DFT results

With PBEsol, we obtain for CdAl$_4$As$_4$Se in R3m, No. 160 (remark: doubtful) an electron band mass of 0.10 m_e.
With PBEsol, we obtain for Ba$_3$Ta$_2$O$_8$ in R$\bar{3}$m, No. 166 a bulk modulus of 75 GPa.
With PBEsol, we obtain for InGaP$_2$ in P$\bar{4}$m2, No. 115 (2 + 2 superlattice) a calculated bandgap of 1.0 eV. Measurements on InGaP2 (phase not stated) find a band gap of 1.8 eV.
Calculations on PtPdAgZn in Pmmm, No. 47 with r2SCAN (remark: without LO-TO splitting) yield a highest phonon wavenumber at q = 0 (without LO–TO splitting) of 212 cm^-1.
With r2SCAN, we obtain for cubic spinel CdIn$_2$O$_4$ a lattice parameter a of 9.201 angstrom, a D$_{calc}$ of 6.925 g/cm^3, an average distance from each atom to its closest neighbor of 2.188 angstrom and an average distance from In to its 6 nearest neighbors of 2.186 angstrom. Experimentally, it has a = 9.167 Å (spinel) and a density of 6.92 g/cm³ (spinel, powder).
Calculations on Sb$_2$SnSe$_5$ in P1, No. 1 (-2.4% biaxial strain in the (001) plane) with r2SCAN+D3(BJ) yield an E(ε) − E(0) of 2.490 meV/atom and an average in-plane stress (tensile positive) of -0.511 GPa.
With PBEsol, we obtain for BaScPd$_2$Ga$_2$ in P$\bar{3}$m1, No. 164 (on the lattice of BaYPd2Ga2) a phonon-induced electrical resistivity parallel to the basal plane at 300 K of 40.46 μΩ-cm, a c-axis electron-phonon resistivity at 300 K of 108.5 μΩ-cm, a λ$_{ep}$ of 0.588 and a mean free path l$_e$ of conduction electrons at 300 K of 3.229 nm.
With PET-OMAD-S (machine-learned potential), we obtain for chalcopyrite CuGaTe$_2$ a bulk modulus of 53 GPa. Measurements on it find a bulk modulus of 51.5 GPa (from speeds of sound).
With DD-r2SCANH, we obtain for RbNa$_2$TeH in P4/mmm, No. 123 a calculated bandgap of 3.4 eV.
With PBEsol, we obtain for BaRh2GeP in I4mm (remark: without LO-TO splitting) a highest phonon wavenumber at q = 0 (without LO–TO splitting) of 351 cm^-1.
With PBEsol, we obtain for HfW$_2$NbSi$_4$ in Pm, No. 6 a θ$_D$ from elastic constants of 436.1 K.
With r2SCAN, we obtain for Sc6RuP2 in P-62m a cell volume per atom of 19 Å³/atom.